DFT results

* TmCuO3 (Pnma): r2SCAN+U+rVV10 with independent particles and r2SCAN+U+rVV10's gap polarization-dependent absorption edge shift 0.06 eV, ε∞ (IPA) 10.67
* orthorhombic ordered W0.5Mo0.5O2 (#65): r2SCAN+U with independent particles and r2SCAN+U's gap polarization-dependent absorption edge shift 0.57 eV, ε∞ (IPA) 6.95, absorption coefficient at 589 nm 13.09 per μm, theoretical maximum solar cell efficiency for a film 30 nm thick 2.1 %
* Sr2CuO3 (Immm): r2SCAN+U with independent particles and r2SCAN+U's gap polarization-dependent absorption edge shift 1.12 eV, ε∞ (IPA) 5.19, absorption coefficient at 589 nm 21.61 per μm, theoretical maximum solar cell efficiency for a film 50 nm thick 17.8 %
* YIrSeS2 (Pnma), gap: HSE06, wavelength: 800, thickness: 500: r2SCAN with independent particles and HSE06's gap polarization-dependent absorption edge shift 0.10 eV, absorption coefficient at 800 nm 0.00 per μm, theoretical maximum solar cell efficiency for a film 500 nm thick 21.0 %, ε∞ (IPA) 11.29
* WMo2O6 (Pbcn): r2SCAN+U with independent particles and r2SCAN+U's gap polarization-dependent absorption edge shift 0.07 eV, ε∞ (IPA) 6.97, absorption coefficient at 589 nm 8.00 per μm, theoretical maximum solar cell efficiency for a film 30 nm thick 13.4 %
* SrLaTiMoO6 (Pc): r2SCAN+U with independent particles and r2SCAN+U's gap polarization-dependent absorption edge shift 0.03 eV, ε∞ (IPA) 5.73, absorption coefficient at 589 nm 0.09 per μm, theoretical maximum solar cell efficiency for a film 30 nm thick 6.2 %
* monoclinic Be3Si6H8F6 (#5): r2SCAN with independent particles and HSE06's gap polarization-dependent absorption edge shift 1.61 eV, ε∞ (IPA) 3.32, theoretical maximum solar cell efficiency for a film 500 nm thick 0.5 %, absorption coefficient at 589 nm 0.00 per μm
* orthorhombic MoI3 (#59): r2SCAN+rVV10 with independent particles and HSE06's gap polarization-dependent absorption edge shift 0.12 eV, ε∞ (IPA) 6.00, theoretical maximum solar cell efficiency for a film 30 nm thick 4.7 %, absorption coefficient at 589 nm 0.00 per μm
* K2NiTe2 (Immm): r2SCAN+rVV10 with independent particles and HSE06's gap polarization-dependent absorption edge shift 0.35 eV, ε∞ (IPA) 5.88, theoretical maximum solar cell efficiency for a film 500 nm thick 4.5 %, absorption coefficient at 589 nm 0.00 per μm
* brookite TiO2 (Pbca), gap: HSE06, wavelength: 589, thickness: 500: r2SCAN with independent particles and HSE06's gap polarization-dependent absorption edge shift 0.32 eV, absorption coefficient at 589 nm 0.00 per μm, theoretical maximum solar cell efficiency for a film 500 nm thick 0.0 %, ε∞ (IPA) 5.59, Abbe value 18.8 [experiment: TiO2 (rutile, P42/mnm): electronic permittivity = 7.37 (weighted mean over directions)]
* rhombohedral HfTiSn2O6 (#160), gap: HSE06, wavelength: 589, thickness: 500: r2SCAN with independent particles and HSE06's gap polarization-dependent absorption edge shift 0.01 eV, absorption coefficient at 589 nm 0.00 per μm, theoretical maximum solar cell efficiency for a film 500 nm thick 2.4 %, ε∞ (IPA) 5.64, Abbe value 15.0
* orthorhombic La3TiO6 (#36): r2SCAN+U with independent particles and r2SCAN+U's gap polarization-dependent absorption edge shift 0.10 eV, ε∞ (IPA) 4.66, absorption coefficient at 589 nm 0.48 per μm, theoretical maximum solar cell efficiency for a film 30 nm thick 3.3 %
* tetragonal Ga2Se5 (#87): r2SCAN with independent particles and HSE06's gap polarization-dependent absorption edge shift 0.30 eV, ε∞ (IPA) 10.53, theoretical maximum solar cell efficiency for a film 500 nm thick 13.4 %, absorption coefficient at 589 nm 0.00 per μm
* orthorhombic Cs6Cd6Te11 (#26), gap: HSE06, wavelength: 589, thickness: 500: r2SCAN+rVV10 with independent particles and HSE06's gap polarization-dependent absorption edge shift 1.04 eV, absorption coefficient at 589 nm 4.06 per μm, theoretical maximum solar cell efficiency for a film 500 nm thick 19.3 %, ε∞ (IPA) 5.94
* triclinic AlCr12Rh7O48 (#1): r2SCAN+U with independent particles and r2SCAN+U's gap polarization-dependent absorption edge shift 0.07 eV, ε∞ (IPA) 9.19, absorption coefficient at 589 nm 35.23 per μm, theoretical maximum solar cell efficiency for a film 30 nm thick 16.8 %
* AcZrNbO6 (P-31c), gap: HSE06, wavelength: 589, thickness: 500: r2SCAN with independent particles and HSE06's gap polarization-dependent absorption edge shift 0.14 eV, absorption coefficient at 589 nm 0.00 per μm, theoretical maximum solar cell efficiency for a film 500 nm thick 0.0 %, ε∞ (IPA) 4.02, Abbe value 35.5
* MgTeBr (P2/m): r2SCAN+rVV10 with independent particles and HSE06's gap polarization-dependent absorption edge shift 0.17 eV, ε∞ (IPA) 5.35, theoretical maximum solar cell efficiency for a film 500 nm thick 7.8 %, absorption coefficient at 589 nm 0.38 per μm
* monoclinic Si2As11 (#10), gap: HSE06, wavelength: 589, thickness: 500: r2SCAN with independent particles and HSE06's gap polarization-dependent absorption edge shift 0.75 eV, absorption coefficient at 589 nm 10.06 per μm, theoretical maximum solar cell efficiency for a film 500 nm thick 21.2 %, ε∞ (IPA) 13.37
* DyCuO3 (Pnma): r2SCAN+U+rVV10 with independent particles and r2SCAN+U+rVV10's gap polarization-dependent absorption edge shift 0.07 eV, ε∞ (IPA) 11.02
* cubic Sc2O3 (#206), gap: HSE06, wavelength: 589, thickness: 500: r2SCAN with independent particles and HSE06's gap polarization-dependent absorption edge shift 0.00 eV, absorption coefficient at 589 nm 0.00 per μm, theoretical maximum solar cell efficiency for a film 500 nm thick 0.0 %, ε∞ (IPA) 3.91, Abbe value 41.5 [experiment: electronic permittivity = 4 (square of refractive index)]
* triclinic Li5Nb5WO18 (#1), gap: HSE06, wavelength: 546, thickness: 500: r2SCAN with independent particles and HSE06's gap polarization-dependent absorption edge shift 0.04 eV, absorption coefficient at 546 nm 0.00 per μm, theoretical maximum solar cell efficiency for a film 500 nm thick 0.0 %, ε∞ (IPA) 4.21, Abbe value 31.4
* orthorhombic Rb2Te2 (#55): r2SCAN+rVV10 with independent particles and HSE06's gap polarization-dependent absorption edge shift 1.36 eV, ε∞ (IPA) 5.22, theoretical maximum solar cell efficiency for a film 500 nm thick 19.2 %, absorption coefficient at 589 nm 10.17 per μm
* monoclinic Ti3O5 (#12): r2SCAN+U with independent particles and r2SCAN+U's gap polarization-dependent absorption edge shift 0.39 eV, ε∞ (IPA) 8.69, absorption coefficient at 589 nm 3.84 per μm, theoretical maximum solar cell efficiency for a film 30 nm thick 6.3 %
* tetragonal CuAlGeSiAs4 (#82), gap: HSE06, wavelength: 193, thickness: 500: r2SCAN with independent particles and HSE06's gap polarization-dependent absorption edge shift 0.08 eV, absorption coefficient at 193 nm 173.47 per μm, theoretical maximum solar cell efficiency for a film 500 nm thick 23.4 %, ε∞ (IPA) 12.07
* DyWN3 (Pna21): r2SCAN with independent particles and G0W0's gap polarization-dependent absorption edge shift 0.06 eV, ε∞ (IPA) 10.88, theoretical maximum solar cell efficiency for a film 500 nm thick 17.6 %, absorption coefficient at 589 nm 0.25 per μm
* monoclinic ordered Hf0.3Ti0.7O2 (#13), gap: HSE06, wavelength: 589, thickness: 500: r2SCAN with independent particles and HSE06's gap polarization-dependent absorption edge shift 0.10 eV, absorption coefficient at 589 nm 0.00 per μm, theoretical maximum solar cell efficiency for a film 500 nm thick 0.0 %, ε∞ (IPA) 5.22, Abbe value 24.3
* orthorhombic KInSb4 (#62), gap: own, wavelength: 589, thickness: 500: r2SCAN with independent particles and HSEsol's gap polarization-dependent absorption edge shift 0.48 eV, absorption coefficient at 589 nm 12.07 per μm, theoretical maximum solar cell efficiency for a film 500 nm thick 20.0 %, ε∞ (IPA) 11.60
* monoclinic SrLaNbVO6 (#7): r2SCAN+U with independent particles and r2SCAN+U's gap polarization-dependent absorption edge shift 0.04 eV, ε∞ (IPA) 7.52, absorption coefficient at 589 nm 11.91 per μm, theoretical maximum solar cell efficiency for a film 30 nm thick 12.0 %
* orthorhombic NaIn2GaSe3 (#58): r2SCAN with independent particles and HSE06's gap polarization-dependent absorption edge shift 0.54 eV, ε∞ (IPA) 9.05, theoretical maximum solar cell efficiency for a film 500 nm thick 29.9 %, absorption coefficient at 589 nm 7.94 per μm
* trigonal Li2ZnIn4Se4S2 (#164): r2SCAN with independent particles and HSE06's gap polarization-dependent absorption edge shift 0.91 eV, ε∞ (IPA) 6.62, theoretical maximum solar cell efficiency for a film 500 nm thick 24.9 %, absorption coefficient at 589 nm 1.56 per μm
* orthorhombic ordered Ga0.5Al0.5N (#26), gap: HSE06, wavelength: 589, thickness: 500: r2SCAN with independent particles and HSE06's gap polarization-dependent absorption edge shift 0.06 eV, absorption coefficient at 589 nm 0.00 per μm, theoretical maximum solar cell efficiency for a film 500 nm thick 0.0 %, ε∞ (IPA) 4.43, Abbe value 35.2 [experiment: Ga0.5Al0.5N (alloy, P63mc): electronic permittivity = 4.4 (film, in the basal plane, infrared ellipsometry)]
* tetragonal LaZnPO (#129): r2SCAN with independent particles and HSE06's gap polarization-dependent absorption edge shift 0.52 eV, ε∞ (IPA) 7.99, theoretical maximum solar cell efficiency for a film 500 nm thick 6.0 %, absorption coefficient at 589 nm 0.07 per μm